Computed values

- tetragonal HgAg2O2 (space group I41/a, tetragonal): r2SCAN magnetic moment per atom 0.00 Bohr magnetons per atom
- monoclinic TaInCl6 (space group C2/c, monoclinic): r2SCAN+rVV10 magnetic moment per atom 0.00 Bohr magnetons per atom
- triclinic K2Mn(SO4)2·2H2O (space group P-1, triclinic): r2SCAN+U current spin polarization P (maximized over direction) 0.0 %, maximal altermagnetic spin-splitting energy 0.00 eV, avg. altermagnetic splitting ΔE_avg 0.000 eV
- tetragonal LaBN2 (space group I4/mcm, tetragonal): HSE06 cell volume per atom 13.3 Å3/atom; vs measured: LaBN2 (P-1): volume = 12.64 Å³/atom (diffraction)
- SnF4 (space group I41/amd): r2SCAN+rVV10, harmonic min. optical phonon freq. at Γ (DFT-r2SCAN, neg. if imag.) 94 cm-1, r2SCAN wavenumber of the highest optical mode at Γ excluding the non-analytical term 596 cm-1, DFT (r2SCAN) frequency of the lowest-lying period-doubling lattice mode (imaginary taken as negative) 62 cm-1, r2SCAN imaginary soft-mode frequency (most negative value, 0 if none) 0 cm-1, highest frequency in the r²SCAN phonon dispersion 615 cm-1, first moment of the normalized r2SCAN phonon density of states 314 cm-1
- trigonal MnBaO2 (space group P3121, trigonal): r2SCAN cell volume per atom 16.9 Å3/atom
- orthorhombic HfEuLiF7 (space group Cmcm, orthorhombic): r2SCAN calculated band-gap energy 1.31 eV
- tetragonal Ti2CrO6 (space group P42/mnm, tetragonal): PBE largest atomic magnetic moment 1.65 Bohr magnetons, magnetisation μ_0M 0.25 T, absolute spin polarisation at the Fermi level 100 %, E(lowest non-FM order) − E(FM) 18 meV per magnetic atom
- Rb2ThF6 (space group P-62m): r2SCAN+rVV10 cell volume per atom 16.9 Å3/atom; vs measured: volume = 17.29 Å³/atom (diffraction)
- TlFeO3 (space group Pnma): r2SCAN magnetic moment per atom 0.00 Bohr magnetons per atom
- monoclinic NaSb (space group P21/c, monoclinic): DD-r2SCANH with spin-orbit coupling lowest direct band-to-band transition energy minus band gap in DD-r2SCANH 0.14 eV
- tetragonal WHgO4 (space group P-421m, tetragonal): r2SCANh calculated E_g^dir 2.42 eV, D_calc 9.32 g/cm3, energy relative to the most stable decomposition products 158 meV/atom; vs measured: WHgO4 (monoclinic, C2/c): density = 9.212 g/cm³
- orthorhombic Th4N4Se3 (space group Amm2, orthorhombic): r2SCAN magnetic moment per atom 0.00 Bohr magnetons per atom
- tetragonal GaPtFe6 (space group P4/mmm, tetragonal): r2SCAN magnetic moment per atom 2.12 Bohr magnetons per atom
- orthorhombic TlNa5O4 (space group P21212, orthorhombic): HSE06 calculated E_g^dir 2.30 eV
- double perovskite WCuSr2O6: r2SCAN calculated band-gap energy 1.19 eV